CdGa4Sb4Te (space group Cm, No. 8) by r²SCANh → theoretical electronic band gap 0.73 eV; vs observed: CdGa4Sb4Te (alloy, F-43m): band gap = 0.8 eV (300 K, handbook value)
Rb6Zn3PTe5 (space group P1, No. 1), middle dopant pair by DFT-PBEsol → total spin magnetic moment of the cell 2 Bohr magnetons, maximum local spin moment 0.399 Bohr magnetons, pair interaction energy (negative = attractive) -0.051 eV